Calculated properties

formula  symmetry  system  measured  functional  remark  computed energy gap [eV]
hexagonal CsMgCl3  P63/mmc  -  band gap 8.5 eV  DFT-HSE06  -  6.6
α-NaFeO2-type SrHfN₂  -  -2% biaxial strain parallel to (0001)  -  DFT-HSE06  -  0.8
Ta₃NbVN₅  P3m1  -  -  DFT-HSE06  -  0.0
Hf4NiSi  I422  -  -  MS-PBEl  -  0.0
layered LiMoO₂  R3̄m  at 6 gigapascals  -  DFT-r2SCAN  -  0.0
ZnSiAsSb  Cc  -  -  DFT-HSE06  -  1.5
Hf4GaC2Se  P-6m2  -  -  DFT-HSE06  -  0.0
Rb₂Na₄Ag₂S₃O  Pm  -  -  r²SCAN+D3(BJ)  -  2.3
In₂GaAl₂Sb₅  R3m  -  -  HISS  -  0.9
VWGe₂Si₂  C2/m  at the lattice parameters of TaWGe₂Si₂  -  HISS  -  0.0
Ba2SrSb2  P-3m1  on the lattice of Ba2SrBi2  -  DFT-PBEsol  -  0.3
LaCu₂Ga₃  P6/mmm  -1.6% biaxial strain parallel to (101̄0)  -  HISS  -  0.0
MnS (manganese(II) sulfide)  I4̄m2  -  -  vdW-DF-cx+U  -  2.7
MgTiRhTl  F-43m  -  -  DFT-HSE06  -  0.7
Cs₂Na₂OI₂  I4/mmm  -  -  r²SCAN+D3(BJ)  -  2.1
In₆GaP₇  R3m  -  -  r²SCAN50  -  3.6
MgZn₂O₃  P3̄m1  -  MgZn2O3 (alloy, P63mc): band gap 3.99 eV (film, optical transmission)  DFT-PBEsol  -  1.9
LiNiH3  Pm-3m  -  -  DFT-HSE06  -  0.0
Ba₂CrNbS₆  Fm3̄m  -  -  DFT-PBEsol  not the ground state  0.0
NaAlSbH  R3m  -  -  DFT-HSE06  -  1.9
Cs₃RbNa₂P₂  P3m1  -  -  GW (G₀W₀@PBE)  -  0.9
15R-zinc sulphide  -  [11̄00] axis strained uniaxially by -3%  unstrained ZnS (β, zincblende, F-43m): band gap 3.84 eV  DFT-HSE06  -  3.3
YNiHgGe₂  I4̄m2  +2.25% biaxial strain parallel to (001)  -  DFT-HSE06  -  0.0
cubic mercury telluride  F4̄3m  +0.5% biaxial strain parallel to (110)  unstrained HgTe (F-43m): band gap 0 eV (a semimetal, at an unstated temperature)  r²SCAN+D3(BJ)+SOC  -  0.0